Computed values

crystal	space group	case	functional	cell volume per atom [A^3/atom]	experiment
Be11CN6	R3	-	DFT-r2SCAN	7	-
TiMn2Rh	No. 99	-	DFT-r2SCAN	15	-
Li25MnO13	C2/m	-	DFT-HSE06	8	-
lithium metaaluminate	No. 122	-	r²SCANh	10	LiAlO2 (P41212): volume = 10.52 Å³/atom (diffraction)
La2MgGeO6	No. 146	-	r²SCAN+U	12	-
SrLa	No. 119	-	DFT-r2SCAN	46	-
Be3In2O4	No. 134	-	DFT-r2SCAN	12	-
VMnRu2	No. 225	-	DFT-r2SCAN	13	-
CrRuO4	No. 13	-	r²SCAN+U	10	-
NbMnSi	No. 62	-	DFT-r2SCAN	14	NbMnSi (P-62m): volume = 14.07 Å³/atom (diffraction)
HfTa2Sn3	No. 38	-	DFT-r2SCAN	21	-
MnAuNbS4	No. 10	-	r²SCAN+rVV10	23	-
Cu3ZrO4	C2/c	-	DFT-r2SCAN	13	-
PtSb4Si4Te11	No. 1	-	r²SCAN+rVV10	31	-
LiMn2SbN	P4/mmm	-	DFT-r2SCAN	14	-
CuIr2O5	No. 10	NSP calculation	DFT-r2SCAN	11	-
LaYHfO5	No. 19	NSP calculation	r²SCAN+rVV10	14	-
Ga2C	No. 10	-	DFT-r2SCAN	16	-
Cu3Nb2N3S	Amm2	-	r²SCAN+rVV10	11	-
BaCuGaP2	No. 156	-	DFT-r2SCAN	22	-
indium(II) oxide	No. 139	-	r²SCAN+rVV10	18	-
Sn2Se7	No. 162	-	r²SCAN+rVV10	26	-
Tl2YTaO7	No. 65	NSP calculation	DFT-r2SCAN	13	-
La2TiAu4O2	I4/mmm	-	r²SCAN+rVV10	18	-